compound; space group; case; functional; remark; result; lab value
(112̄0)-oriented SnPb₂SSe₂ surface; P3m1, #156; film 8.6 angstroms in thickness; LAK; -; valence band maximum below the vacuum level 4.58 eV; -
PtSnNbSe₂S₄; -; atomically thin sheet; LDA; doubtful: it includes the strain energy of another functional's geometry; formation energy from the elements -0.53 eV per atom; -
orthorhombic GeS; Pnma, #62; atomically thin sheet, 1 ML; rev-vdW-DF2; -; valence band maximum below the vacuum level 5.22 eV; GeS (orthorhombic (GeS-type, Pnma)): ionisation energy = 5.7 eV (photoemission)
1T-HfSe₂; -; atomically thin sheet, number of layers: 2; GGA-PBE; -; valence band maximum below the vacuum level 5.45 eV; -